DFT results

Q: What does r2SCAN give for W4Ir4PO19 [Cm, #8]?
A: The DOS near E_F (about ±0.4 eV) is 0.282 states/eV per atom.

Task: estimate the r2SCAN result for Cu4Zr3Sc [P4/mmm, #123].
Answer: length of lattice vector a 3.235 Å, unit cell dimension c 13.12 Å, mass density 6.924 g/cm^3, average nearest-neighbour interatomic distance 2.810 Å and shortest nearest-neighbor distance 2.806 Å

Q: What does PBEsol give for KTi3O6 [P21/m] (remark: without LO-TO splitting)?
A: The ω_max(Γ) is 655 1/cm.

Q: What does r2SCAN give for CuNb2Ti [P4mm, #99]?
A: The DOS near E_F (about ±0.4 eV) is 0.978 states/eV per atom.

Q: What does r2SCAN give for the (1 0 0) Mo2Y2Ge2C surface [C2/m, #12] (thickness t = 13.7 Å)?
A: The average nearest-neighbour interatomic distance is 2.303 Å, the height difference between the highest and lowest nuclei in the film is 12.58 Å and the shortest nearest-neighbor distance is 1.856 Å.

Task: estimate the PBEsol result for dicobalt boride [I4/mcm, #140].
Answer: DOS near E_F (about ±0.4 eV) 1.069 states/eV per atom, spin polarization ratio near the Fermi energy -47.60 % and highest spin moment of any atom 0.928 μB
Experimentally, it has an ordered moment of 0.8 μB (tetragonal CuAl2-type, for Co).

Q: What does PBEsol give for the (110) surface of Sc3Ru2Ir [P4/mmm] (4.5 Å film)?
A: The workfunction is 3.2 eV.

Q: What does HSE06 give for the (1 0 0) orthorhombic FeLuO3 surface [Pnma, #62] (thickness t = 8.3 Å)?
A: The CBM depth below vacuum is 3.6 eV.

Q: What does r2SCAN+SOC give for the (1 1 0) GaCuAuSc surface [F-43m, #216] (thickness t = 4.5 Å)?
A: The DOS near E_F (about ±0.2 eV) is 0.446 states/eV per atom.

Task: estimate the HSE06 result for the (100) surface of LiAgMoO4 [I-4] (7.6 Å film).
Answer: calculated smallest direct gap 4.520 eV

Task: estimate the PBEsol result for the (1 0 1) tetragonal molybdenum dioxide surface (thickness t = 5.2 Å).
Answer: workfunction 4.4 eV
Measurements on MoO2 (monoclinic distorted rutile, P21/c) find a work function of 5.15 eV (VLEED).

Task: estimate the r2SCAN result for the (1 1 0) L21 SnNi2Nb surface (thickness t = 8.7 Å).
Answer: DOS near E_F (about ±0.2 eV) 0.553 states/eV per atom

Task: estimate the HSE06 result for the (1 0 0) MnNb2Si2 surface [P4/mbm, #127] (thickness t = 9.5 Å) (remark: not the ground state).
Answer: DOS near E_F (about ±0.2 eV) 0.426 states/eV per atom, spin polarization ratio near the Fermi energy 0.49 % and highest spin moment of any atom 4.167 μB

Q: What does HISS give for the (1 1 0) AgPd4 surface [Immm, #71] (thickness t = 9.0 Å)?
A: The workfunction is 5.2 eV.

Task: estimate the EAM (force field) result for the (10-10) Ni3Pd surface [R-3m, #166] (thickness t = 5.2 Å).
Answer: specific surface energy 1.8 J m-2

Q: What does r2SCAN+rVV10 give for AlPd2Y [P6_3/mmc, #194]?
A: The DOS near E_F (about ±0.4 eV) is 0.522 states/eV per atom.

Q: What does PBEsol give for Zn2AgCu3Si2S8 [C2, #5]?
A: The electron effective mass m* is 0.20 m_0.

Q: What does HSE06 give for a (110)-cut slab of MnTlCs2Cl6 (~8 Å thick, indexed on the ordered crystal's axes, outermost Cl replaced by Br)?
A: The E_vac − E_VBM is 6.2 eV.

Q: What does r2SCAN give for IrWHf2O8 [Cmm2, #35]?
A: The DOS near E_F (about ±0.4 eV) is 0.176 states/eV per atom.

Task: estimate the r2SCAN result for a germanium-for-carbon substitution in Al2Ta3C [P4_132, #213] (1-in-4 replacement).
Answer: substitution energy E_sub 3.4 eV

Q: What does HSE06 give for Ca2AgIn [Pmma] (remark: doubtful: it includes the strain energy of another functional's geometry)?
A: The formation energy per atom is -0.4 eV/atom.

Q: What does PBEsol give for the (1 1 0) Mn2VAs surface [Fm-3m, #225] (thickness t = 4.0 Å) (remark: doubtful)?
A: The average nearest-neighbour interatomic distance is 2.346 Å, the height difference between the highest and lowest nuclei in the film is 2.438 Å and the shortest nearest-neighbor distance is 2.311 Å.

Q: What does HSE06 give for a lithium-for-platinum substitution in Pt2B [P6_3/mmc, #194] (1-in-16 replacement)?
A: The substitution energy E_sub is -0.8 eV.

Task: estimate the r2SCAN+D3(BJ) result for Ge substituting for B in SrB2PtO6 [R-3] (12.5% Ge).
Answer: total spin magnetic moment of the cell 1 μB and highest spin moment of any atom 0.628 μB

Q: What does HSE06 give for the (100) surface of La3Cu [Pnma] (3.5 Å film)?
A: The calculated bandgap energy is 0.0 eV.

Q: What does r2SCAN give for GaInCuAgSe4 [I-4, #82]?
A: The length of lattice vector a is 5.903 Å and the unit cell dimension c is 11.35 Å.

Q: What does PBEsol+DMFT give for the (10-10) Al5NiSc3 surface [P-62m, #189] (thickness t = 5.8 Å)?
A: The largest paramagnetic-state d-shell local moment at long times is 0.056 μB, the largest instantaneous d-electron local moment is 0.996 μB and the quasi-particle mass in units of the bare band mass is 1.016.

Q: What does PET-MAD-S 1.6 (machine-learned potential) give for Mo2Nb [P-3m1, #164]?
A: The volume per atom is 16 A^3/atom.

Task: estimate the r2SCAN result for a silicon-for-antimony substitution in NiLaSb [P6_3/mmc, #194] (1-in-8 replacement).
Answer: substitution energy E_sub 0.7 eV

Task: estimate the r2SCAN result for Co8Nb3Ti [P3m1, #156] (remark: doubtful).
Answer: length of lattice vector a 4.784 Å and unit cell dimension c 7.783 Å

Q: What does r2SCAN+SOC give for the (1 1 0) InPd2Hf surface [P4/mmm, #123] (thickness t = 4.7 Å) (remark: doubtful)?
A: The DOS near E_F (about ±0.2 eV) is 0.762 states/eV per atom.

Q: What does PBEsol give for the (11-20) Cu2SrBaSi2 surface [P-3m1, #164] (thickness t = 4.1 Å)?
A: The specific surface energy is 0.9 J m-2.